First-principles data

MnGaGe (P4/nmm) by r2SCAN meta-GGA => net magnetic moment μ 0.78 μB/atom; vs measured: saturation moment per atom 0.5533 μB (4.2 K, saturation magnetization)
Cs2NaFeI6 (P-3m1) by DFT-LDA => net magnetic moment μ 0.44 μB/atom
orthorhombic RhCoFeV (Pmmm) by DFT (PBEsol) => net magnetic moment μ 0.30 μB/atom
orthorhombic PdPtCoRu (Pmmm), same cell size and shape as FeCoPtPd by r2SCAN-L => net magnetic moment μ 0.89 μB/atom
1T-CrS2 by r2SCAN meta-GGA => net magnetic moment μ 0.71 μB/atom
cubic Ni7Co (Fm-3m), -1% (001) biaxial strain by MVS => net magnetic moment μ 0.91 μB/atom
tetragonal GaAu2Ti (P4/mmm) by WC => net magnetic moment μ 0.20 μB/atom
W2CoPt (Pmmm), on the lattice of W2IrPt by r2SCAN meta-GGA => net magnetic moment μ 0.30 μB/atom
orthorhombic Ru2DyBP (Cmcm) by HSE06 hybrid DFT => net magnetic moment μ 1.00 μB/atom
cubic CoCr3 (Pm-3n) by HSEsol => net magnetic moment μ 0.73 μB/atom
Co2Pt (Cmcm), spins parallel by HISS => net magnetic moment μ 1.53 μB/atom
monoclinic MnPt3Fe4 (C2/m) by r2SCAN meta-GGA => net magnetic moment μ 2.15 μB/atom
orthorhombic NiCo4 (Immm), -1% (100) biaxial strain by DFT (PBEsol) => net magnetic moment μ 1.40 μB/atom
bcc Co by r2SCAN-L => net magnetic moment μ 1.79 μB/atom; vs measured: saturation moment per atom 1.41 μB (bcc)
hexagonal Fe3SiTe2 (P63/mmc) by HSE06 hybrid DFT => net magnetic moment μ 1.30 μB/atom
trigonal VZr2S4Se2 (P3m1), at 6 GPa by rev-vdW-DF2 => net magnetic moment μ 0.06 μB/atom
monoclinic Ru3Ca2O8 (C2/m) by DFT (PBEsol) => net magnetic moment μ 0.11 μB/atom
Fe6GaIn (P4/mmm) by LDA (VWN) => net magnetic moment μ 1.74 μB/atom
orthorhombic PdFe3Sc4 (Cmmm) by r2SCAN meta-GGA => net magnetic moment μ 0.58 μB/atom
rhombohedral VCr3Cu2S8 (R-3m) by r2SCAN meta-GGA => net magnetic moment μ 0.66 μB/atom
GdYIn2Al4 (P4/mmm) by LDA+U => net magnetic moment μ 0.89 μB/atom
TiFe2Zn (P4/mmm), on the lattice of TiFe2Cd by HSE06 hybrid DFT (remark: doubtful) => net magnetic moment μ 1.06 μB/atom
orthorhombic Ni2Co6Ru (Immm) by DFT (PBEsol) (remark: doubtful: two programs disagree under PBEsol) => net magnetic moment μ 1.20 μB/atom
Y2Co5Sb2 (P4/mmm) by HSE06 hybrid DFT => net magnetic moment μ 0.79 μB/atom
NpFe2Si2 (I4/mmm), +4.5% biaxial strain in the (001) plane, other dimensions held by DFT-LDA => net magnetic moment μ 0.00 μB/atom
trigonal MnMgTeO6 (P312), at 4 GPa by DFT-LDA (remark: not the ground state) => net magnetic moment μ 0.33 μB/atom
Mn4CuC2As (P-6m2) by HISS => net magnetic moment μ 1.88 μB/atom
tetragonal NbVO4 (I-4m2) by r2SCAN meta-GGA => net magnetic moment μ 0.33 μB/atom
rhombohedral NiO (R-3m), uniaxial strain ε = -0.75% along [1-100] by PBEsol+U => net magnetic moment μ 0.00 μB/atom
Sr2Cr3O5 (Cmmm) by DFT (PBEsol) => net magnetic moment μ 0.98 μB/atom
cubic Cr3Ge (Fm-3m) by r2SCAN-L => net magnetic moment μ 0.50 μB/atom
rhombohedral Sn2Fe3 (R-3m), -3% (0001) biaxial strain by DFT (PBEsol) => net magnetic moment μ 1.17 μB/atom; vs measured: unstrained Sn2Fe3 (R-3m): net moment 1.18 μB/atom (roughly, at 5 K)